Calculated properties

Compound, Symmetry, System, Theory, Remark, Result, observed
AlRuBi2O6, I4/m, -, DFT-PBE, -, V/N 12 Å³/atom, -
wilkmanite (trinickel tetraselenide), C2/m, biaxially strained by +4.5% in the (010) plane, SevenNet-0 (machine-learned potential), -, strain energy per atom 12.46 meV per atom; average in-plane stress (tensile positive) 2.444 GPa, -
AlW4Nb2Ta, P4/mmm, -, PET-MAD-S 1.6 (machine-learned potential), without LO-TO splitting, highest phonon wavenumber at q = 0 (without LO–TO splitting) 298 1/cm, -
VNbTaN3, P3m1, pressure: 8 GPa, DFT (r2SCAN), -, DOS within ~0.4 eV of E_F 0.262 states/eV per atom, -
cuprous aluminum tetrachloride, Cmmm, -, DFT-PBE, -, formation energy -1.1 eV/atom, -
AuCuH2O2, Pm, lattice parameters set to NaAuH2O2 values, DFT-PBEsol, -, DOS within ~0.2 eV of E_F 0.211 states/eV per atom, -
AlBAs2, R3m, -, DFT (LDA), -, V/N 18 Å³/atom, -
LiCo3O6, C2/m, -, DFT-PBEsol, -, a-axis length 4.817 Å; b lattice parameter 8.315 Å; lattice constant c 5.100 Å; density 4.797 g cm⁻³; avg. NN distance r_NN 1.886 Å; β (conventional cell) 108.6 deg, -
AlCo2Ti, P4/mmm, -, PBE+D2, -, net spin moment 0.2 μB/atom, AlCo2Ti (Fm-3m): saturation moment per atom = 0.185 μB
GeSiO4, C2, -, DFT-PBE, -, electron effective mass m* 0.60 m_0, -
ordered Sn0.25Ge0.75Br2, P-6m2, biaxially strained by -3% in the (0001) plane, rev-vdW-DF2, -, V/N 31 Å³/atom, -
SnTiS4, Cm, biaxially strained by -1% in the (100) plane, r²SCAN+D3(BJ), -, V/N 21 Å³/atom, -
CoMgGeO4, Imma, biaxially strained by -0.5% in the (010) plane, hybrid DFT (HSE06), -, calculated direct band gap 3.608 eV; largest single-site spin moment (m_max) 2.492 Bohr magnetons, -
hafnium ditelluride, P6_3/mmc, -, DFT (LDA), -, V/N 28 Å³/atom, -
ordered GaP0.5Sb0.5, P-4m2, biaxially strained by +2% in the (001) plane, GW (G₀W₀@PBE), -, calculated energy gap 0.7 eV, -
MoV3, Fm-3m, -, DFT-PBEsol, -, a-axis length 5.995 Å; density 7.670 g cm⁻³; avg. NN distance r_NN 2.596 Å, -
W2Nb, I4/mmm, biaxially strained by -1.6% in the (001) plane, PET-MAD-S 1.6 (machine-learned potential), -, minimum optical phonon frequency ω_min at the Γ point (imaginary modes negative) 142.7 1/cm, -
ordered In0.5Ga1.5O3, R-3, "ordered, space group R-3, 50% unlike pairs", MACE-MPA-0 (machine-learned potential), -, ΔE vs. R3 order 9.612 meV per atom, -
MoAlN2, P-3m1, pressure: 6 GPa, PET-MAD-S 1.6 (machine-learned potential), -, V/N 9 Å³/atom, -
ordered Sn0.25Ge0.75Te, R-3m, -, DFT-PBEsol, -, a-axis length 4.237 Å; lattice constant c 41.70 Å; density 6.509 g cm⁻³; avg. NN distance r_NN 2.981 Å; min. Ge–1NN distance 2.960 Å; maximum distance from Ge to its first-shell neighbors 2.965 Å, -
InCo2CuO4, C2/m, -, DFT-PBE, -, V/N 11 Å³/atom, -
ordered Sn0.5Ge0.5Bi2Te4, -, "two-dimensional structure, uniaxial strain of +2% parallel to the shortest primitive vector", DFT-PBEsol, -, calculated energy gap 0.5 eV, -
NaGaS2, I4/mcm, -, WC, -, calculated energy gap 2.4 eV, -
ordered W0.5Mo0.5S0.75Se1.25, Pm, biaxially strained by +2.4% in the (001) plane, MACE-MPA-0+D3(BJ) (machine-learned potential), -, strain energy per atom 15.87 meV per atom; average in-plane stress (tensile positive) 5.262 GPa, -